* α-GeS, 2D sheet, N = 3 layers: GGA-PBEsol electron affinity 3.6 eV [observed: GeS (Pnma): electron affinity = 4.11 eV (photoemission ionisation energy minus band gap)]
* SnBiSbTe4 (space group R3m), sheet, 2 layers: rev-vdW-DF2 (remark: doubtful) electron affinity 4.6 eV